{"compound": "Si2GeSn", "space_group": "Pmm2", "system": "neutral Ge vacancy (next to 4 Si), 32-atom cell", "method": "DFT-HSE06", "density of states within about 0.4 eV of the Fermi energy [states/eV per atom]": 0.135}
{"compound": "α-cristobalite SiO2", "space_group": "P41212", "system": "(001) surface, 8.8 Å film", "method": "DFT-HSE06", "calculated minimum direct energy gap [eV]": 5.477, "expt.": "bulk SiO2 (P42/mnm): optical gap 8.75 eV (single crystal, 290 K, optical absorption threshold)"}
{"compound": "ordered Ta0.5Nb0.5P", "space_group": "Pc, No. 7", "method": "r2SCAN+rVV10", "calculated gap between the highest occupied and lowest unoccupied levels [eV]": 0.000}
{"compound": "B2 MnPd", "space_group": "Pm-3m, No. 221", "system": "Ag_Mn center, 25% Ag", "method": "DFT-HSE06", "remark": "not the ground state", "density of states within about 0.4 eV of the Fermi energy [states/eV per atom]": 0.270, "spin polarisation near the Fermi level [%]": -11.96, "net spin magnetisation per cell [μB]": 14.48, "largest atomic spin magnetic moment [μB]": 4.524}
{"compound": "disilver sulfide", "space_group": "Cmcm, No. 63", "system": "Hg_Ag center (6-fold site), 1 in 16", "method": "DFT-PBEsol", "substitution energy E_sub [eV]": 0.68}
{"compound": "HfGe2BiO8(1 0 0) surface", "space_group": "I-4m2, No. 119", "system": "3.4 Å film", "method": "DFT-HSE06", "remark": "doubtful: it includes the strain energy of another functional's geometry", "γ_surf [J/m2]": 0.78}
{"compound": "TiTaC", "space_group": "R3m", "system": "neutral Ti vacancy (site 1 of 2), 24-atom cell, from the pure elements", "method": "DFT (LDA)", "remark": "doubtful: it includes the strain energy of another functional's geometry", "E_form [eV]": 4.61}
{"compound": "AuCu2GaTe4", "space_group": "I-42m", "system": "neutral Au interstitial, 32-atom cell", "method": "DFT-r2SCAN", "density of states within about 0.4 eV of the Fermi energy [states/eV per atom]": 0.464}
{"compound": "Ag5Te2Se", "space_group": "C2/c", "method": "DFT-r2SCAN", "closest atom–atom distance [angstrom]": 2.558}
{"compound": "ordered Sn0.25Ge0.75Se0.875Te0.125", "space_group": "Cm, No. 8", "system": "Al_Ge center (site 1 of 5), 1 in 12", "method": "TPSSh", "calculated max. energy gap near EF [eV]": 0.345, "calculated gap between the highest occupied and lowest unoccupied levels [eV]": 0.345, "net spin magnetisation per cell [μB]": 1, "largest atomic spin magnetic moment [μB]": 0.155}
{"compound": "HgTl(1 1 0) surface", "space_group": "Pm-3m, No. 221", "system": "5.3 Å film", "method": "DFT-r2SCAN", "electron work function [eV]": 3.80}
{"compound": "MoRu5Co", "space_group": "P3m1, No. 156", "system": "Cu_Ru center (site 4 of 10), 10% Cu", "method": "PBEsol+DMFT", "largest persistent d-electron local moment in the paramagnet [μB]": 0.510, "largest instantaneous d-shell magnetic moment [μB]": 1.762}